Task: estimate the PBEsol result for calcium-intercalated graphite (CaC6).
Answer: volume 10 Å³/atom

Task: estimate the HISS result for ordered AlSnSe1.5S0.5 (space group Fmm2, #42) (-4.5% uniaxial strain parallel to [010]).
Answer: volume 25 Å³/atom

Q: What does vdW-DF-cx give for TiNb3 (space group Fm-3m)?
A: The volume is 17 Å³/atom.

Q: What does vdW-DF3-opt2 give for KBiSTe (space group R3m, #160)?
A: The volume is 31 Å³/atom.

Task: estimate the PBEsol result for Au2CdGeSe2S2 (space group P1, #1).
Answer: volume 24 Å³/atom

Q: What does PBEsol give for Rh6CuNiAl4 (space group I4/mmm, #139) (biaxial ε_∥ = -1.5%, (100) plane)?
A: The volume is 13 Å³/atom.

Q: What does PBEsol give for Zr2VFe3 (space group R-3m) (at 12 GPa)?
A: The volume is 13 Å³/atom.

Q: What does HSE12s give for NiAgAl2 (space group Fm-3m, #225)?
A: The volume is 14 Å³/atom.

Task: estimate the PBEsol result for ordered Mg0.5Hg0.5Se (space group R3m, #160).
Answer: volume 27 Å³/atom

Task: estimate the r2SCAN result for NiPd3Zn4As4 (space group P-43m, #215).
Answer: volume 17 Å³/atom

Q: What does rVV10 give for ZrTaSnSe6 (space group P3m1)?
A: The volume is 25 Å³/atom.

Task: estimate the r²SCAN+D4 result for Ag2ZnCl4 (space group I-4, #82).
Answer: volume 25 Å³/atom

Task: estimate the vdW-DF2 result for TaIrRhZn (space group Imm2, #44).
Answer: volume 16 Å³/atom

Task: estimate the rVV10 result for Li2HfI6 (space group R-3, #148).
Answer: volume 34 Å³/atom

Q: What does PET-OMAD-S (machine-learned potential) give for SrMgAu2Si2 (space group P-3m1, #164)?
A: The volume is 20 Å³/atom.

Q: What does OFR2 give for YZn2Ga2 (space group Fmmm, #69)?
A: The volume is 17 Å³/atom.

Q: What does LDA give for NaBC (space group P63/mmc, #194)?
A: The volume is 9 Å³/atom.

Q: What does PBEsol give for ordered CsLi2As0.5Sb0.5 (space group Pmm2, #25)?
A: The volume is 28 Å³/atom.

Task: estimate the r²SCAN+SOC result for ordered Hf0.5Zr0.5TaGe (space group I4mm, #107).
Answer: volume 18 Å³/atom

Q: What does LAK give for platinum diarsenide (space group C2/c, #15)?
A: The volume is 21 Å³/atom.
When PtAs2 (Pa-3) is measured, the volume is 17.70 Å³/atom (diffraction).

Q: What does BEEF-vdW give for Ca4YScS6 (space group C2/m, #12)?
A: The volume is 22 Å³/atom.

Task: estimate the PET-OMAD-S+D3(BJ) (machine-learned potential) result for YSc2In2N5 (space group R-3m, #166) (biaxial ε_∥ = -1.5%, (0001) plane).
Answer: volume 12 Å³/atom

Q: What does MACE-MPA-0 (machine-learned potential) give for Ta3Ru4Cu (space group Pmmm, #47) (+3% uniaxial strain parallel to [001])?
A: The volume is 15 Å³/atom.

Q: What does PET-OMAD-S (machine-learned potential) give for Ti3Ga (space group Pm-3n, #223)?
A: The volume is 16 Å³/atom.
Measurements on Ti3Ga (P63/mmc) find a volume of 16.54 Å³/atom (diffraction).